DFT results

Q: What does r2SCAN+rVV10 give for Hg2CdSe2S (P3m1, no. 156)?
A: The shear modulus is 13 GPa and the Young's modulus is 37 GPa.

Q: What does r2SCAN+rVV10 give for Dy3Au4Zn2 (Amm2, no. 38) (remark: 4f moments left out)?
A: The net moment is 0.00 μB per atom.

Q: What does r2SCAN meta-GGA give for a dilute F impurity in ZrTi3N4 (Cmmm, no. 65)?
A: The heat of solution of F on N's site is -3.56 eV, the heat of solution of F on N's site at saturation is 1.25 eV and the change of volume by one atom of F on N's site is 4.8 Å³.

Task: estimate the r2SCAN meta-GGA result for tetragonal Mo2B.
Answer: volume 12.1 Å³ per atom
Measurements on Mo2B (I4/mcm) find a volume of 12.15 Å³/atom (diffraction).